DFT results

According to EV93, KH2I (Pmmn) has a direction-averaged hole mass mh (harmonic mean) of 1.631 m_0.
Measurements on PtSn2 (Fm-3m) find a volume of 22.25 Å³/atom (diffraction). At the PET-OMAD-S (machine-learned potential) level, fluorite-type PtSn2 shows a volume of 22.4 A^3/atom.
According to r2SCAN, Al2SiGeP2 (Cm) (remark: doubtful) has an εs of 10.8.
At the PBEsol level, La3AuZn2 (P4/mmm) (remark: without LO-TO splitting) shows a highest optical phonon frequency at Γ of 125 cm⁻¹.